scheelite-type calcium molybdenum oxide was studied in rVV10, where its volume equals 13 Å³ per atom. Measurements on it find a volume of 12.98 Å³/atom (diffraction). triclinic cupric tungstate (space group P-1) (uniaxial [001] strain of +3%, laterally clamped) was studied in PBEsol, where its density of states within about 0.4 eV of the Fermi level equals 0.383 states/eV per atom, its energy relative to the unstrained cell equals 3.911 meV/atom and its uniaxial stress, positive in tension equals 4.101 GPa. Rb4HfTe4 (space group I-42m) was studied in HSE06, where its volume equals 61 Å³ per atom. Ag3 Y4 Zn1 (space group P4/mmm) (-2% (001) biaxial strain) was studied in r²SCAN, where its density of states within about 0.2 eV of the Fermi level equals 0.639 states/eV per atom, its energy relative to the unstrained cell equals 5.372 meV/atom and its mean in-plane stress, positive in tension equals -1.924 GPa. MgGa2SiN4 (space group I-42m) was studied in PBEsol, where its hole mass (harmonic mean over directions) equals 0.972 m_e, its shear modulus (Hill average) equals 103.4 GPa, its Young's modulus (Hill average) equals 261.9 GPa, its elastic constant C11 equals 286.3 GPa and its elastic constant C12 equals 131.4 GPa. Within PBEsol, Au2 Cu7 Sn3 (space group P3m1) (keeping the Ni2Cu7Sn3 lattice) is found to have a density of states within about 0.4 eV of the Fermi level of 0.208 states/eV per atom. Within WC, Ba1 La1 Mn2 S5 (space group P4/mmm) (8 GPa) is found to have a net moment of 0.7 μB per atom. Ag1 Bi1 Na2 S4 (space group I-4) was studied in r²SCAN, where its lattice constant a equals 6.384 Å, its lattice constant c equals 10.85 Å, its density equals 3.688 g/cm³ and its mean distance to the nearest neighbour equals 2.558 Å. Li8 Ni1 (space group I4/mmm) was studied in BEEF-vdW, where its density of states within about 0.2 eV of the Fermi level equals 0.453 states/eV per atom. UGe2 (uranium digermanide) (space group Cmmm) (+3% (100) biaxial strain) was studied in SOGGA11, where its net moment equals 0.5 μB per atom. Measurements on unstrained UGe2 (orthorhombic, ferromagnetic, Cmmm) find a saturation moment per atom of 0.4667 μB. Within PET-OMat-S+D3(BJ) (machine-learned potential), MgSc2Se4 (magnesium scandium selenide) (space group I-4) is found to have an elastic constant C44 of 11.99 GPa, a Poisson's ratio (Hill average) of 0.365, a longitudinal speed of sound in a polycrystal of 3.218 km/s, a transverse speed of sound in a polycrystal of 1.482 km/s and an elastic Debye temperature of 163.7 K. Cd2 Cs2 K1 Mg2 Rb1 Sb4 (space group Fmm2) ([100] axis strained uniaxially by +2.4%) was studied in HSE06, where its volume equals 36 Å³ per atom.